First-principles data

r²SCANh run on RbK2SbBr6 [#146], neutral missing antimony atom, 40-site supercell finished: calculated largest E_g near the Fermi energy = 2.408 eV, calculated electronic gap between occupied and empty levels = 1.464 eV, net μ_spin per cell = 3 Bohr magnetons, maximum atom-resolved spin moment = 0.369 Bohr magnetons
HSE06 run on Si5GeSn4 [#44], neutral tin on the silicon site (site 5 of 5), 30-site supercell finished: calculated largest E_g near the Fermi energy = 0.608 eV, calculated electronic gap between occupied and empty levels = 0.608 eV
BLYP+U run on ilmenite-type ZnSiO3 [R-3] finished: calculated largest E_g near the Fermi energy = 4.459 eV, calculated electronic gap between occupied and empty levels = 4.459 eV
PBEsol run on iron vanadate [#119], tungsten incorporated on the vanadium sublattice, 1 out of 4 finished: calculated largest E_g near the Fermi energy = 1.103 eV, calculated electronic gap between occupied and empty levels = 0.000 eV [measured: undoped FeVO4 (P-1): optical gap = 2.1 eV]
HSE06 run on barium aluminate [#182], arsenic incorporated on the oxygen sublattice (5-fold site), 1 out of 24 finished: calculated largest E_g near the Fermi energy = 2.656 eV, calculated electronic gap between occupied and empty levels = 0.993 eV, net μ_spin per cell = 1 Bohr magnetons, maximum atom-resolved spin moment = 0.362 Bohr magnetons [measured: BaAl2O4 (P63): optical gap = 6.5 eV (roughly, at 10 K, by ultraviolet excitation spectroscopy, on a powder)]
r2SCAN run on Ba3Hf2ZrO9 [P-3m1], S substituting for O (next to 1 Hf and 1 Zr), 1 in 18 finished: calculated largest E_g near the Fermi energy = 2.795 eV, calculated electronic gap between occupied and empty levels = 2.795 eV
PBEsol run on Cd2ZnS3 [Pmn21], neutral S interstitial, 24-atom cell finished: calculated largest E_g near the Fermi energy = 0.741 eV, calculated electronic gap between occupied and empty levels = 0.741 eV
r2SCAN run on Ba2OTe [#129], antimony incorporated on the tellurium sublattice, doped with 12.5% antimony finished: calculated largest E_g near the Fermi energy = 1.186 eV, calculated electronic gap between occupied and empty levels = 0.401 eV [measured: undoped Ba2OTe (P4/nmm): band gap = 2.93 eV (single crystal, optical absorption edge)]